DFT results

## RhLi7 (Pmna, no. 53), compare: mixture
RPBE results
volume in RPBE: 16.70 Å³ per atom
formation energy in RPBE: -0.035 eV per atom

## CuTi2 (I4/mmm, no. 139)
DFT (PBE) results
density: 5.70 g/cm³
energy above competing phases: -29 meV/atom
cohesive energy: 4.82 eV/atom
states at Fermi level: 0.52 per eV per atom

## FeCrB2O6 (R32, no. 155)
r²SCAN+rVV10 results
energy of formation: -2.37 eV/atom

## FeAs2 (Pnnm)
r2SCAN meta-GGA results
net moment: 0.00 μB/atom

## Fe6O(PO4)4(OH)2·H2O (C2, no. 5)
r²SCAN+U results
largest altermagnetic splitting: 0.50 eV
mean altermagnetic splitting: 0.167 eV
lead of the best altermagnetic order over the best other: 2.3 meV per magnetic atom

## U2Sb (Pnma)
r2SCAN meta-GGA results
computed band gap: 0.00 eV

## Ar2SrMoF6 (Fm-3m, no. 225)
r²SCAN+U results
density: 3.60 g/cm³
energy above competing phases: 6 meV/atom

## Sc2CeSrO6 (Pmc21, no. 26)
r2SCAN meta-GGA results
net moment: 0.00 μB/atom

## Y2Ti2O5S2 (I4/mmm)
HSE06 hybrid DFT results
computed least direct gap: 1.98 eV
experimental value: band gap 1.9 eV (Ruddlesden-Popper type layered perovskite, tetragonal, powder, UV-vis diffuse reflectance spectroscopy)

## RbSbTe2 (R-3m, no. 166)
r²SCAN+rVV10 results
mean electron mass: 0.18 m_e

## rubidium nickel fluoride (RbNiF3) (P63/mmc, no. 194), transition: Néel
r²SCAN+U fit to orders, Monte Carlo results
Néel temperature by the fit to orders: 78 K

## Mo3Be2N4 (P-3m1, no. 164)
DFT (PBE) results
density: 7.50 g/cm³
energy above competing phases: 144 meV/atom
cohesive energy: 5.76 eV/atom
states at Fermi level: 0.38 per eV per atom

## SrPdSi3 (I4mm)
DFT (PBE) results
net moment: 0.00 μB/atom

## SnVNi2 (I4/mmm, no. 139)
r2SCAN meta-GGA results
largest atomic moment: 1.59 μB
magnetisation: 0.00 T
size of the spin polarisation at Fermi level: 0.0 %
lead of parallel spins over the best other order: -52 meV per magnetic atom

## CrMnLiSe2 (P-4m2, no. 115)
r2SCAN meta-GGA results
net moment: 0.00 μB/atom

## Li4YCl5 (P63/mmc)
r2SCAN meta-GGA results
shear modulus: 28.1 GPa
Young's modulus: 68 GPa

## ReK2I2Cl4 (I4/m, no. 87)
r²SCAN+rVV10 results
volume: 30.5 Å³/atom

## A15 PtNb3 (Pm-3n, no. 223)
DFT (PBE) results
density: 11.26 g/cm³
energy above competing phases: -48 meV/atom
cohesive energy: 7.04 eV/atom
states at Fermi level: 1.41 per eV per atom
experimental value: density 11.5 g/cm³

## copper(III) fluoride (CuF3) (P6322, no. 182)
r2SCAN meta-GGA results
computed band gap: 1.62 eV

## VTaYLuO8 (P2, no. 3)
HSE06 hybrid DFT results
computed band gap: 3.79 eV

## TaLuSrBaO6 (I-4, no. 82)
r2SCAN meta-GGA results
energy of formation: -3.47 eV/atom

## cesium hexachlorobismuthate(III) (Cs3BiCl6) (P42/m, no. 84)
r²SCAN+rVV10 results
computed least direct gap: 4.44 eV

## Bi6RhK (R-3, no. 148)
r2SCAN meta-GGA results
energy of formation: -0.06 eV/atom

## NiFe2O4 (C2)
r²SCAN+U results
largest atomic moment: 3.96 μB
magnetisation: 0.25 T
lead of parallel spins over the best other order: -114 meV per magnetic atom
experimental value: NiFe2O4 (inverse spinel, Fd-3m): ordered moment 4.86 μB (for Fe, tetrahedral A site, neutron diffraction); NiFe2O4 (trevorite, Fd-3m): saturation magnetisation 0.339 T

## Th2Na2K3F13 (Amm2, no. 38)
r2SCAN meta-GGA results
net moment: 0.00 μB/atom

## CrMn3RbO8 (R3m, no. 160)
r²SCAN+rVV10 results
energy of formation: -2.17 eV/atom

## Sr2P2PoS5 (P-1)
r2SCAN meta-GGA results
energy of formation: -1.18 eV/atom

## FeMn2NiO6 (R3, no. 146)
r2SCAN meta-GGA results
energy of formation: -1.80 eV/atom

## InRh2Zr2 (P4/mbm, no. 127)
r2SCAN meta-GGA results
net moment: 0.00 μB/atom

## W3Mg2Gd2O14 (C2, no. 5)
r²SCAN+U results
remark: the magnetic order is undecided
largest atomic moment: 6.83 μB
magnetisation: 0.63 T
lead of parallel spins over the best other order: 0.0 meV per magnetic atom

## As6Br6O4S2 (C2, no. 5)
r²SCAN+D4 results
net moment: 0.00 μB/atom

## PbBiO2I (Cmcm)
optB86b-vdW results
density: 8.48 g/cm³
energy above competing phases: -61 meV/atom